Calculated properties

A (100)-oriented surface of monoclinic VNi4Ge (C2/m, monoclinic) was studied in DFT-r2SCAN, where its electron work function equals 4.82 eV.

A (310)-oriented surface of tetragonal Hf2Al (I4/mcm, tetragonal) was studied in DFT-PBEsol, where its electron work function equals 3.97 eV.

Within DFT-r2SCAN, a (101)-oriented surface of monoclinic Sc4ZrN5 (C2/m, monoclinic) is found to have an electron work function of 2.35 eV.

Within DFT-PBEsol, a (0001)-oriented surface of hexagonal La3MgBi5 (P6_3/mcm, hexagonal) is found to have an electron work function of 3.82 eV.

Within DFT-r2SCAN, a (331)-oriented surface of rocksalt indium monoselenide is found to have an electron work function of 4.23 eV. Experimentally, InSe (R3m) has a work function of 4.5 eV ((001) face, XPS secondary-electron cutoff).

A (100)-oriented surface of half-Heusler yttrium palladium bismuthide was studied in r2SCAN+rVV10, where its electron work function equals 3.57 eV.

A (131)-oriented surface of orthorhombic Mg2RhIn5 (Cmcm, orthorhombic) was studied in DFT-r2SCAN, where its electron work function equals 3.97 eV.

A (111)-oriented surface of L21 YbAu2In was studied in r2SCAN+rVV10, where its electron work function equals 4.29 eV.

The (211) surface of CaPt2Zn4 (P42/mnm) was studied in DFT-r2SCAN, where its electron work function equals 4.01 eV.

A (10-10)-oriented surface of hexagonal CoGa2Al6 (P-62m, hexagonal) (NSP calculation) was studied in DFT-r2SCAN, where its electron work function equals 4.31 eV.

A (01-12)-oriented surface of rhombohedral Cu5Ge (R32, rhombohedral) was studied in DFT-PBEsol, where its electron work function equals 4.50 eV.

A (110)-oriented surface of tetragonal LiZrSb (P4/nmm, tetragonal) was studied in DFT-r2SCAN, where its electron work function equals 2.81 eV.